DFT results

CoRu$_7$ in P4/mmm, #123 | GGA-PBE | calculated electronic band gap 0.00 eV
zirconium diselenide (ZrSe$_2$), 2D form | r²SCAN | calculated electronic band gap 0.90 eV
alpha-lead monoxide | HSE | calculated electronic band gap 1.94 eV [observed: band gap = 1.92 eV (α-PbO litharge, tetragonal)]
Cd$_7$MgSe$_3$Te$_5$ in Cm, #8, -0.5% uniaxial strain along [010] | PBE+D3(BJ) | calculated electronic band gap 0.58 eV
disilicon dinitride oxide (Si$_2$N$_2$O) in Cmc2$_1$, #36, -1.6% biaxial strain in the (001) plane | DFT-LDA | calculated electronic band gap 5.84 eV
fluorite-type stannic oxide, on the lattice of ZrO2 | r²SCAN | calculated electronic band gap 0.70 eV [observed: unstrained SnO2 (tetragonal, P42/mnm): band gap = 3.6 eV]
SnGe$_2$O$_6$ in C222, #21, at 2.5 GPa | HSE06@PBE | calculated electronic band gap 4.57 eV
GaFeLa$_2$O$_6$ in R$\bar{3}$, #148, on the lattice of La2FeAlO6 | r²SCAN | calculated electronic band gap 1.18 eV
PdNi3Ge4 in Pm, +3% uniaxial strain along [010] | GGA-PBE | calculated electronic band gap 0.00 eV
ordered PbS$_{0.25}$Se$_{0.75}$ in P4/mmm, #123, -1.5% uniaxial strain along [001] | HSE | calculated electronic band gap 0.47 eV
wurtzite gallium(III) arsenide in P6$_3$mc, #186 | GW (G0W0@PBE) | calculated electronic band gap 0.98 eV [observed: GaAs (F-43m): band gap = 1.43 eV (bulk)]
niobium diselenide (NbSe$_2$), 2D form, +1.2% uniaxial strain in its plane, at right angles to a shortest lattice vector | GFN1-xTB (tight binding) | calculated electronic band gap 0.00 eV
rocksalt aluminum nitride | GGA-PBEsol | calculated electronic band gap 4.45 eV [observed: AlN (2H, P63mc): band gap = 6.2 eV (300 K)]
WSTe in P-3m1, -2.25% biaxial strain in the (0001) plane | r2SCAN+rVV10 | calculated electronic band gap 0.37 eV
ordered PbTe$_{0.5}$S$_{0.5}$ in P4/mmm, #123, +5.4% shear strain between [110] and [001] | HSE | calculated electronic band gap 0.50 eV
β-quartz silicon dioxide | HSE06@PBE | calculated electronic band gap 7.53 eV [observed: SiO2 (α-quartz, P3121): band gap = 8.9 eV]
ordered In$_{0.5}$Ga$_{0.5}$P in P3m1, #156, -0.8% biaxial strain in the (0001) plane | GLLB-SC | calculated electronic band gap 1.23 eV [observed: unstrained In0.5Ga0.5P (alloy, F-43m): band gap = 1.92 eV (298 K, totally disordered alloy, near 1:1 Ga:In)]
TaBiBa$_2$O$_6$ in R$\bar{3}$, #148 | HSE06+D3(BJ)-ATM | calculated electronic band gap 3.58 eV [observed: TaBiBa2O6 (R-3): band gap = 3.2 eV (film, 40 nm, optical absorption)]
hafnium orthosilicate (HfSiO$_4$) in I4$_1$/amd, #141 | PW91 | calculated electronic band gap 5.18 eV [observed: HfSiO4 (amorphous): band gap = 6.0 eV]
TiMg$_2$GeO$_6$ in R3, #146, +1.2% biaxial strain in the (0001) plane | RPBE | calculated electronic band gap 2.98 eV
zincblende boron phosphide in F$\bar{4}$3m, #216, +2.25% biaxial strain in the (001) plane, other dimensions held | GGA-PBE | calculated electronic band gap 0.99 eV [observed: unstrained BP (F-43m): band gap = 2.1 eV]
Al$_2$B$_2$N$_3$P in Cm, #8 | HSE06@PBE | calculated electronic band gap 2.63 eV
zincblende hafnium monocarbide, +2.4% uniaxial strain along [111], other dimensions held | rev-vdW-DF2 | calculated electronic band gap 0.22 eV
BaPd$_2$SbBi in Pmm2, #25 | r²SCAN | calculated electronic band gap 0.00 eV